Computed values

* MgPb<sub>3</sub>S<sub>4</sub> in R-3m: HSE06 unit-cell parameter a 4.072 Å, c 40.56 Å, density 6.622 g cm⁻³, mean nearest-neighbour (NN) spacing 2.863 Å, minimum atomic pair distance r<sub>min</sub> 2.718 Å
* ferroelectric LiTaO3 in R3c, Ga substituting for Ta, 25% Ga: HSE06 unit-cell parameter a 5.100 Å, c 13.98 Å, doped-site bond distance d<sub>avg</sub>, averaged over the 6 nearest neighbours 1.987 Å, change in average atomic volume -0.132 %
* Zn3Al2Si3N8 in Pm, C substituting for N (site 7 of 8), 6.25% C: r2SCAN unit-cell parameter a 5.388 Å, length of lattice vector b 3.059 Å, c 10.28 Å, doped-site bond distance d<sub>avg</sub>, averaged over the 4 nearest neighbours 1.912 Å, change in average atomic volume -0.319 %
* Tl4SiS4 in Cc: HSE06 unit-cell parameter a 12.89 Å, length of lattice vector b 11.70 Å, c 7.835 Å; vs measured: a = 12.518, b = 11.241, c = 7.567 Å (crystal structure determination by diffraction, on the paper's own axes)
* Mg<sub>3</sub>YSc<sub>3</sub> in P6<sub>3</sub>/m: r2SCAN unit-cell parameter a 8.804 Å, c 5.258 Å, density 2.792 g cm⁻³, mean nearest-neighbour (NN) spacing 3.178 Å, minimum atomic pair distance r<sub>min</sub> 3.163 Å
* TiWPt<sub>2</sub>Si<sub>4</sub> in P4/mmm, Ta<sub>Ti</sub> center, 1 of 4 replaced: r2SCAN unit-cell parameter a 4.144 Å, c 6.536 Å, doped-site bond distance d<sub>avg</sub>, averaged over the 14 nearest neighbours 2.857 Å, change in average atomic volume 0.358 %
* LaAuGa<sub>2</sub>Al<sub>4</sub> in P4/mmm, Hg<sub>Au</sub> center, Hg doping level: 25%: r2SCAN unit-cell parameter a 4.408 Å, c 8.084 Å, doped-site bond distance d<sub>avg</sub>, averaged over the 8 nearest neighbours 2.684 Å, change in average atomic volume 1.308 %
* Ta3MoAs3P in Cm: r2SCAN unit-cell parameter a 12.03 Å, length of lattice vector b 3.372 Å, c 6.837 Å, density 11.17 g cm⁻³, mean nearest-neighbour (NN) spacing 2.544 Å, conventional unit cell angle β 106.5 °
* CaCo<sub>5</sub> in P6/mmm: r2SCAN unit-cell parameter a 5.040 Å, c 3.836 Å
* Cu<sub>2</sub>CdGeTe<sub>4</sub> in I-42m, Hg<sub>Cu</sub> center, 1 of 8 replaced: r2SCAN unit-cell parameter a 6.241 Å, c 12.13 Å, doped-site bond distance d<sub>avg</sub>, averaged over the 4 nearest neighbours 2.821 Å, change in average atomic volume 3.015 %
* Hf<sub>2</sub>Pd<sub>9</sub>Sn in P4/mmm, Ag<sub>Pd</sub> center (site 1 of 4), 1 of 18 replaced: r2SCAN unit-cell parameter a 4.009 Å, c 11.92 Å, doped-site bond distance d<sub>avg</sub>, averaged over the 12 nearest neighbours 2.855 Å, change in average atomic volume 0.685 %
* Mn3Ni in I4/mmm, Mg substituting for Mn (site 1 of 2), 1 in 24: PBEsol (remark: doubtful) unit-cell parameter a 3.509 Å, c 6.964 Å, doped-site bond distance d<sub>avg</sub>, averaged over the 12 nearest neighbours 2.550 Å, change in average atomic volume 1.787 %
* Ca<sub>2</sub>Ir<sub>3</sub>O<sub>8</sub> in R-3m: r2SCAN unit-cell parameter a 6.285 Å, c 15.01 Å
* potassium pentavanadate in P31m, Ti<sub>V</sub> center (4-fold site), 1 of 10 replaced: r2SCAN unit-cell parameter a 8.682 Å, c 5.097 Å, doped-site bond distance d<sub>avg</sub>, averaged over the 4 nearest neighbours 1.816 Å, change in average atomic volume 1.524 %
* RuNiAl12 in Amm2: r2SCAN unit-cell parameter a 8.766 Å, length of lattice vector b 7.468 Å, c 6.502 Å
* 1T-hafnium disulphide in P-3m1, Re<sub>Hf</sub> center, 1 of 9 replaced: r2SCAN+rVV10 unit-cell parameter a 3.601 Å, c 5.883 Å, doped-site bond distance d<sub>avg</sub>, averaged over the 6 nearest neighbours 2.454 Å, change in average atomic volume -1.589 %
* Ti<sub>7</sub>Nb<sub>3</sub>Ga<sub>3</sub>Sb<sub>3</sub> in P-62m, Al<sub>Sb</sub> center, 1 of 6 replaced: r2SCAN unit-cell parameter a 7.823 Å, c 5.284 Å, doped-site bond distance d<sub>avg</sub>, averaged over the 11 nearest neighbours 2.753 Å, change in average atomic volume -0.969 %
* AlB2-type chromium diboride: PBEsol unit-cell parameter a 2.956 Å, c 2.932 Å, density 5.511 g cm⁻³, mean nearest-neighbour (NN) spacing 1.888 Å, minimum atomic pair distance r<sub>min</sub> 1.707 Å; vs measured: a = 2.969, c = 3.066 Å (θ, AlB2 type), density 5.15 g/cm³
* NbBr<sub>2</sub>I<sub>2</sub> in Immm, Cl<sub>Br</sub> center, 1 of 12 replaced: r2SCAN+D3(BJ) unit-cell parameter a 7.616 Å, length of lattice vector b 8.551 Å, c 10.04 Å, d<sub>avg</sub> (doped site to nearest atom) 2.326 Å, change in average atomic volume -0.503 %
* ordered Sn<sub>0.6</sub>Ge<sub>0.4</sub> in F222, Si<sub>Sn</sub> center (site 2 of 3), 1 of 18 replaced: r2SCAN unit-cell parameter a 6.176 Å, length of lattice vector b 6.177 Å, c 30.95 Å, doped-site bond distance d<sub>avg</sub>, averaged over the 4 nearest neighbours 2.541 Å, change in average atomic volume -1.903 %
* ScHfZnIn in P4mm: r2SCAN unit-cell parameter a 3.160 Å, c 7.949 Å
* TiSi<sub>3</sub>O<sub>8</sub> in P3: HSE06 unit-cell parameter a 5.248 Å, c 8.868 Å
* Sc3ZnN in Imma: PBEsol unit-cell parameter a 6.168 Å, length of lattice vector b 8.651 Å, c 6.123 Å
* LiCa2NTe in C2/m: HSE06 (remark: doubtful: a label or description may not fit the structure that was computed) unit-cell parameter a 6.906 Å, length of lattice vector b 6.905 Å